{"formula": "Zr4Ti4Cu3Ag", "sg": "Cm, no. 8", "xc": "PBEsol", "formation energy [eV/atom]": -0.10}
{"formula": "Hf3Fe2Cu", "sg": "P4/mmm, no. 123", "xc": "HSE06", "remark": "doubtful: it includes the strain energy of another functional's geometry", "formation energy [eV/atom]": 0.07}
{"formula": "In2Al2PSb2As", "sg": "Cmm2, no. 35", "xc": "HSE06", "formation energy [eV/atom]": -0.33}
{"formula": "Zr5Se8", "sg": "R-3m, no. 166", "xc": "MACE-MPA-0 (machine-learned potential)", "formation energy [eV/atom]": -1.36}
{"formula": "double perovskite Ba2MgMoO6", "xc": "LDA", "formation energy [eV/atom]": -3.17}
{"formula": "NaGeSb", "sg": "P63mc, no. 186", "xc": "MS-PBEl", "remark": "doubtful: it includes the strain energy of another functional's geometry", "formation energy [eV/atom]": -0.19}
{"formula": "AgZn2AlS4", "sg": "I-42m, no. 121", "xc": "LDA", "formation energy [eV/atom]": -0.86}
{"formula": "Ni3Zn3Ga", "sg": "R-3m, no. 166", "xc": "r²SCAN", "formation energy [eV/atom]": -0.25}
{"formula": "MoB", "sg": "Pnma, no. 62", "xc": "r²SCAN", "formation energy [eV/atom]": -0.48, "lab value": "MoB (I41/amd): formation enthalpy = -103.9 kJ/mol (powder, 298 K)"}
{"formula": "SrLa2SnO6", "sg": "P21/c, no. 14", "xc": "HSE06", "formation energy [eV/atom]": -2.76}
{"formula": "Sc3PtNi2", "sg": "P4/mmm, no. 123", "xc": "MACE-MPA-0 (machine-learned potential)", "formation energy [eV/atom]": -0.75}
{"formula": "Ba2Ag3Se2S2", "sg": "I4/mmm, no. 139", "xc": "BEEF-vdW", "remark": "doubtful: it includes the strain energy of another functional's geometry", "formation energy [eV/atom]": -0.96}
{"formula": "La2GaAl4Si", "sg": "Amm2, no. 38", "xc": "HSE06", "formation energy [eV/atom]": -0.56}
{"formula": "VMo4Ge3", "sg": "I4/mcm", "xc": "HSE06", "remark": "doubtful: it includes the strain energy of another functional's geometry", "formation energy [eV/atom]": -0.22}
{"formula": "SrLiAgO2", "sg": "P-4m2", "xc": "HSE06", "formation energy [eV/atom]": -1.60}
{"formula": "TiCuAg3Al", "sg": "Amm2, no. 38", "xc": "r²SCAN", "formation energy [eV/atom]": -0.03}
{"formula": "NbMo2SSe5", "sg": "Cm, no. 8", "xc": "PET-OMAD-S (machine-learned potential)", "remark": "doubtful: it includes the strain energy of another functional's geometry", "formation energy [eV/atom]": -0.83}
{"formula": "AgGa2Al3", "sg": "C2/m, no. 12", "xc": "PBEsol", "formation energy [eV/atom]": -0.01}
{"formula": "Hf2Ta4NbC7", "sg": "I4mm, no. 107", "xc": "PBEsol", "formation energy [eV/atom]": -0.78}
{"formula": "Ni5Ga6", "sg": "Immm, no. 71", "xc": "PBEsol", "formation energy [eV/atom]": -0.41}
{"formula": "IrNiCu4Ag", "sg": "Cm", "xc": "vdW-DF-C09", "remark": "doubtful: it includes the strain energy of another functional's geometry", "formation energy [eV/atom]": 0.18}
{"formula": "Ti6Ag3Au5", "sg": "Amm2, no. 38", "xc": "PBEsol", "formation energy [eV/atom]": -0.32}
{"formula": "Ba2Y2LiCuSe6", "sg": "Pm, no. 6", "xc": "HSE06", "formation energy [eV/atom]": -1.95}
{"formula": "TaPtTe5", "sg": "Cmcm, no. 63", "case": "sheet, 1-layer", "xc": "PET-MAD-S 1.6 (machine-learned potential)", "remark": "doubtful: it includes the strain energy of another functional's geometry", "formation energy [eV/atom]": -0.38}